Calculated properties

Calculations on Ge₂SiN₄ (space group Imma) (biaxial ε∥ = -0.75%, (001) plane) with PBEsol (remark: without LO-TO splitting) yield a top optical phonon of 885 cm⁻¹.
With PBEsol, we obtain for ordered Mg₀.₆Zn₀.₄S₀.₆Se₀.₄ (space group R3m) (remark: without LO-TO splitting) a top optical phonon of 381 cm⁻¹.
Calculations on SiGe₄C (space group P3m1) with HSE06 (remark: without LO-TO splitting) yield a top optical phonon of 660 cm⁻¹.
With r²SCAN, we obtain for CdPbSe₂ (space group Pmc2₁) (remark: without LO-TO splitting) a top optical phonon of 190 cm⁻¹.
Calculations on NaRuF6 (space group R-3) with PET-OMat-S (machine-learned potential) (remark: doubtful: it relaxed to a cell whose proportions differ from the given one's by over 8%; without LO-TO splitting) yield a top optical phonon of 632 cm⁻¹.
Calculations on rocksalt CaO (space group Fm3̄m) (+1.5% strain applied along the [110] axis) with PET-OMat-S+D3(BJ) (machine-learned potential) (remark: without LO-TO splitting) yield a top optical phonon of 285 cm⁻¹. Experimentally, unstrained CaO (Fm-3m) has a highest zone-centre phonon of 295 cm⁻¹ (infrared dielectric response).
With PET-MAD-S 1.6 (machine-learned potential), we obtain for NaLiTa2S4 (space group P-3m1) (remark: without LO-TO splitting) a top optical phonon of 373 cm⁻¹.
Calculations on ordered AlP₀.₅Sb₀.₅ (space group R3m) (+2.25% [0001] uniaxial strain, lateral dimensions fixed) with HSE06 (remark: without LO-TO splitting) yield a top optical phonon of 424 cm⁻¹.